Formula & Symmetry & System & Functional & Remark & Result & lab value \\
\hline
cubic potassium sodium iron bromide K$_{2}$NaFeBr$_{6}$ & Fm-3m, cubic & - & HSE06 & not the ground state; doubtful & hole mass (harmonic mean over directions) 1.232 m_e & - \\
HfTiTl4Al6 & I-42m & - & optB88-vdW & - & computed band gap 0.00 eV & - \\
hexagonal uranium platinum boride UPt$_{4}$B & P6/mmm, hexagonal & - & MACE-MPA-0 (machine-learned potential) & - & bulk modulus 200 GPa & - \\
tetragonal U$_{2}$Nb intermetallic & I4/mmm, tetragonal & - & HSE06 & - & formation energy 0.14 eV per atom & - \\
trigonal tungsten indium oxide WInO$_{4}$ & P-3m1, trigonal & - & PET-OMat-S (machine-learned potential) & - & bulk modulus 30 GPa & - \\
trigonal ordered ZnSe$_{0.5}$Te$_{0.5}$ & P3m1, trigonal & - & r²SCAN & - & density 5.467 g/cm³; mean distance to the nearest neighbour 2.512 Å; lattice constant a 4.160 Å; lattice constant c 27.35 Å; mean distance from the Zn site to its 4 nearest neighbours 2.555 Å & - \\
AgCo7 & P-6m2 & - & HSE06 & doubtful: the cell isn't fully relaxed & formation energy 0.06 eV per atom & - \\
cubic AgBC$_{4}$N$_{4}$ & P-43m, cubic & (001)-plane biaxial strain: +1.6%, cell clamped out of plane & PBEsol & - & computed band gap 4.17 eV & - \\
cubic rubidium lithium gallium fluoride Rb$_{2}$LiGaF$_{6}$ & Fm-3m, cubic & - & PET-MAD-S 1.6 (machine-learned potential) & - & shear modulus (Hill average) 20.28 GPa; Young's modulus (Hill average) 53.51 GPa; elastic constant C11 58.22 GPa; elastic constant C12 45.05 GPa; elastic constant C44 41.08 GPa; Poisson's ratio (Hill average) 0.320 & - \\
tetragonal CrNi$_{6}$Al intermetallic & P4/mmm, tetragonal & - & PBEsol & - & density 8.355 g/cm³; mean distance to the nearest neighbour 2.449 Å; lattice constant a 3.497 Å; lattice constant c 7.007 Å; mean distance from the Al site to its 12 nearest neighbours 2.497 Å & - \\
rhombohedral MgAlInGeO$_{6}$ & R3, rhombohedral & - & r²SCAN & doubtful & hole mass (harmonic mean over directions) 1.903 m_e & - \\
Li2Ba2SbBi & P-6m2 & +1.5% shear strain between [0001] and [11-20] & r²SCAN & - & hole mass (harmonic mean over directions) 0.251 m_e; energy relative to the unstrained cell 0.636 meV/atom; shear stress 0.396 GPa & - \\
monoclinic NaO$_{2}$Br & C2/c, monoclinic & - & r²SCAN & - & computed band gap 1.95 eV & - \\
α-GeSe & Pnma & - & rev-vdW-DF2 & - & volume 23.6 Å³ per atom & volume 22.91 Å³/atom (diffraction) \\
Hf6SnBi2 & P-62m & - & PBEsol & - & volume 22.3 Å³ per atom & - \\
orthorhombic cobalt iron nitride CoFe$_{3}$N$_{4}$ & Fmm2, orthorhombic & - & PBEsol+DMFT & - & largest lasting moment of a d shell in the paramagnet 0.285 μB; largest instantaneous moment of a d shell 1.841 μB; mass enhancement of the quasiparticles 1.412 & - \\